Simulation summary

Ga2NP [P3m1], -1.2% uniaxial strain along [0001]
functional: PET-MAD-S 1.6 (machine-learned potential)
remark: without LO-TO splitting
ω_max(Γ): 587 cm-1

GeSb2Se4, two-dimensional crystal
functional: SevenNet-0 (machine-learned potential)
remark: without LO-TO splitting
ω_max(Γ): 192 cm-1

InAlB2N4 [#156]
functional: SevenNet-0 (machine-learned potential)
remark: without LO-TO splitting
ω_max(Γ): 1203 cm-1

Li2PdCd [#225], cell parameters taken from Li2PdAg
functional: PET-MAD-S 1.6 (machine-learned potential)
remark: without LO-TO splitting
ω_max(Γ): 442 cm-1

MoRu [P4/mmm], on the lattice of MoCu
functional: r²SCAN
remark: without LO-TO splitting
ω_max(Γ): 242 cm-1

CrFeO3 [#155]
functional: rigid-ion Morse (force field)
remark: without LO-TO splitting
ω_max(Γ): 851 cm-1

Ge8STe7 [#47]
functional: PET-OMAD-S (machine-learned potential)
remark: without LO-TO splitting
ω_max(Γ): 172 cm-1

Hg2SSe [#166]
functional: DFT-LDA
remark: without LO-TO splitting
ω_max(Γ): 197 cm-1

SC16 GaAs [#205], at 1 GPa
functional: revPBE
remark: doubtful; without LO-TO splitting
ω_max(Γ): 238 cm-1
experiment: GaAs (F-43m) at ambient pressure: highest zone-centre phonon = 267.5 cm⁻¹ (zone-centre TO phonon)

InGaP2 [#156], under biaxial strain of -1.6% in the (0001) plane
functional: PET-OMat-S (machine-learned potential)
remark: without LO-TO splitting
ω_max(Γ): 345 cm-1
experiment: unstrained InGaP2 (alloy, F-43m): highest zone-centre phonon = 372 cm⁻¹ (infrared transmission)

GeSnS2Se2, sheet
functional: PET-OMAD-S (machine-learned potential)
remark: without LO-TO splitting
ω_max(Γ): 340 cm-1

TiNbN2 [C2/m]
functional: MACE-MPA-0 (machine-learned potential)
remark: without LO-TO splitting
ω_max(Γ): 545 cm-1